- α-SmB₃O₆: HSE06 lattice contribution to the thermal conductivity at 300 K, maximum over all directions (Boltzmann transport, HSE06) 7.35 W/m·K
- L10 TaIr: GGA-PBEsol mean atomic volume 15.6 Å³ per atom; vs experiment: TaIr (Pmma): volume = 15.47 Å³/atom (diffraction)
- tetragonal PdGa₂Te₄ [I4/m]: r2SCANh mean atomic volume 30.0 Å³ per atom
- monoclinic LiBa₂Mg₂Ga₅N₈ [P2/m]: HSE06 calculated Eg^dir 2.64 eV